DFT results

Si(111) terminated with 2/3 F and 1/3 SH | PBEsol (remark: counted from the hydrogen-terminated face) | added surface stress -0.131 N/m
Ca6GaAsO2 (Fm-3m), (110) surface | r2SCAN | work function 2.25 eV
orthorhombic AcOs2B2 (#70) | r2SCAN | formation energy -0.44 eV/atom
monoclinic CsLi3O2 (#12) | r2SCAN | density 3.77 g/cm³ | cohesive energy 3.52 eV/atom
orthorhombic BaNi4Ge (#65) | r2SCAN | calculated band gap 0.00 eV
K2Li5Pt10 (Amm2) | PBE | density 10.71 g/cm³ | energy above competing phases -49 meV/atom | cohesive energy 4.32 eV/atom | states at Fermi level 0.29 per eV per atom
HfGeO4 (I41/a) | r²SCAN+rVV10 | volume 10.3 Å³/atom; vs expt.: volume = 10.34 Å³/atom (diffraction)
CaCu2S2 (P42/m), interstitial H | the study of a defect (r²SCAN, against HSE06's band edges) | defect's formation energy in mid-gap, under the growth that favours it 2.10 eV
cubic-phase GaN containing 10^15.7 magnesium atoms/cm³ and 10^19 indium atoms/cm³, grown in 10^0 bar of hydrogen at 900 °C (anion share 1) and subsequently heat-treated at 850 °C | VASP (PBEsol with hybrid band edges) (remark: hydrogen from H2 or its compound with the anion, whichever gives it the lower chemical potential) | acceptor level 0.127 eV
orthorhombic scandium oxyfluoride (#43) | r2SCAN | bulk modulus 157 GPa
tetragonal LaMgSi (#129) | r2SCAN | volume 24.4 Å³/atom
orthorhombic TlAlSiS4 (#23) | HSE06 | volume 27.2 Å³/atom